Calculated properties

We ran r2SCAN on BaAuNaTeSe (space group P2, monoclinic) and found that its static dielectric constant is 11.1.

We ran HSE06 on MoCr₃Nb₂ (space group R3̄m, rhombohedral) (+1% biaxial strain in the (0001) plane) and found that its average volume per atom is 14.5 A^3/atom.

When PdSi (space group P213) is calculated with PET-OMAD-S (machine-learned potential) (remark: without LO-TO splitting), the highest-frequency Γ mode without LO–TO splitting is 293 cm⁻¹.

We ran HSE06 on Zn₃IrTi₄ (space group P4/mmm, tetragonal) and found that its heat of formation is -0.37 eV/atom.

When Cd₃Mg₂S₄Se (space group Imm2, orthorhombic) (+0.75% biaxial strain in the (001) plane) is calculated with r2SCAN (remark: without LO-TO splitting), the highest-frequency Γ mode without LO–TO splitting is 366 cm⁻¹.

When Au₅Mo (space group Cmmm, orthorhombic) is calculated with r2SCAN (remark: not the ground state), the calculated density is 17.00 g/cm³, the average nearest-neighbor distance is 2.845 angstrom, the unit cell dimension a is 4.286 angstrom, the b is 12.15 angstrom, the length of lattice vector c is 4.054 angstrom and the ⟨d⟩ from the Au site to its 12 NNs is 2.924 angstrom.

We ran vdW-DF-cx on cubic pyrochlore calcium pyrotantalate (-4.5% uniaxial strain along [111]) and found that its average volume per atom is 12.6 A^3/atom. As measured, unstrained Ca2Ta2O7 (Fd-3m) has a volume of 12.67 Å³/atom (diffraction).

We ran vdW-DF2 on InSe (indium(II) selenide) (space group C2/m, monoclinic) (remark: doubtful: the k-points may have missed a band edge, or a crossing of bands) and found that its theoretical minimum direct band gap is 0.643 eV. Experiment gives InSe (rhombohedral, R3m) a smallest direct gap of 1.35 eV.

We ran PBEsol on Be₂Na₂PAs (space group P6̄m2, hexagonal) and found that its me* is 0.52 m_0.

When V2NiPt2Pd (space group Pmm2) is calculated with HSE06, the average volume per atom is 13.4 A^3/atom.

We ran rVV10 on Hg₂AsI₂ (space group P1̄, triclinic) and found that its heat of formation is -0.37 eV/atom.

When Pd₂Ca₃ (space group Immm, orthorhombic) is calculated with r2SCAN, the theoretical bandgap energy is 0.00 eV.

We ran r2SCAN on KTe (dipotassium ditelluride) (space group Pbam, orthorhombic) (-2.4% biaxial strain in the (001) plane) and found that its maximum distance from Te to its first-shell neighbors is 2.856 angstrom and its out-of-plane strain normal to (001) is 1.122 %.

We ran r2SCAN+rVV10 on LuAcS₃ (space group Cmcm, orthorhombic) and found that its heat of formation is -2.56 eV/atom.

When ZrCu₂Na₂Se₄ (space group C2/m, monoclinic) is calculated with SevenNet-0 (machine-learned potential), the lowest optical-branch frequency at the BZ center (negative for an imaginary mode) is 42.17 cm⁻¹.

We ran MACE-MPA-0 (machine-learned potential) on Hg₃Mg₂SeTe₄ (space group R3m, rhombohedral) and found that its heat of formation is -0.47 eV/atom.

We ran PBEsol+DMFT on Pt₄PdLa (space group Cmmm, orthorhombic) and found that its largest screened d-shell local moment in the paramagnetic phase is 0.050 Bohr magnetons, its maximum equal-time d-shell moment is 0.789 Bohr magnetons and its mass enhancement factor is 1.020.

We ran LDA on SnLa₃N (space group Imm2, orthorhombic) and found that its theoretical bandgap energy is 0.00 eV.

When Mg3ZnGe2O8 (space group Cm) is calculated with r2SCAN (remark: doubtful), the hole eff. mass (directional harmonic avg.) is 2.177 m_0.

When BaPbF₆ (barium hexafluoroplumbate(IV)) (space group R3̄, rhombohedral) (+4.5% shear strain between [1-100] and [0001]) is calculated with r2SCAN, the lowest optical-branch frequency at the BZ center (negative for an imaginary mode) is 87.25 cm⁻¹, the direction-averaged optical dielectric constant is 2.586 and the direction-averaged n(0) is 1.608.

When Bi₂Se₃ (bismuth triselenide) (space group R3̄c, rhombohedral) is calculated with PBEsol, the average volume per atom is 30.8 A^3/atom. As measured, Bi2Se3 (R-3m) has a volume of 28.38 Å³/atom (diffraction).

When Rh₃NbGe₂ (space group P4/mmm, tetragonal) is calculated with HSE06, the heat of formation is -0.56 eV/atom.

When LaScZn4 (space group P6/mmm) is calculated with r2SCAN, the unit cell dimension a is 4.381 angstrom, the length of lattice vector c is 7.273 angstrom, the calculated density is 6.117 g/cm³ and the average nearest-neighbor distance is 2.730 angstrom.

When SrO₂ (strontium dioxide) (space group Immm, orthorhombic) is calculated with BEEF-vdW, the heat of formation is -2.02 eV/atom. When SrO2 (I4/mmm) is measured, the formation enthalpy is -641.42 kJ/mol (298 K).

When Ga₄InMgS₈ (space group F4̄3m, cubic) is calculated with MVS, the near-Fermi-level density of states (DOS, window half-width ≈ 0.4 eV) is 0.175 states/eV per atom.

When NbAu₃Te₄ (space group P4̄3m, cubic) (-3% biaxial strain in the (110) plane, other dimensions held) is calculated with SCAN, the theoretical bandgap energy is 1.04 eV.

We ran r2SCAN on Au₃Nb (space group P4/mmm, tetragonal) and found that its near-Fermi-level density of states (DOS, window half-width ≈ 0.2 eV) is 0.540 states/eV per atom, its average electron speed at the Fermi level is 6.282 10⁵ m/s, its polarization-averaged intraband plasma energy is 6.271 eV, its intraband plasma energy for polarisation parallel to the basal plane is 6.991 eV, its c-axis Drude plasma frequency is 4.495 eV and its (ρλ)_avg over directions is 9.554 10⁻¹⁶ Ω m².

When TiZrN₂ (space group R3̄m, rhombohedral) is calculated with LDA, the average volume per atom is 10.3 A^3/atom.

We ran PBEsol on Nb2O5 (space group C2/m) (remark: doubtful: a label or description may not fit the structure that was computed) and found that its bulk modulus is 62 GPa.

We ran PBEsol on Al₃RhCu₂ (space group Cmmm, orthorhombic) and found that its theoretical bandgap energy is 0.00 eV.

When LaYAl2 (space group Amm2) is calculated with SevenNet-l3i5 (machine-learned potential), the heat of formation is -0.39 eV/atom.

When TiWRuAl3 (space group Amm2) is calculated with HSE06, the near-Fermi-level density of states (DOS, window half-width ≈ 0.2 eV) is 0.252 states/eV per atom.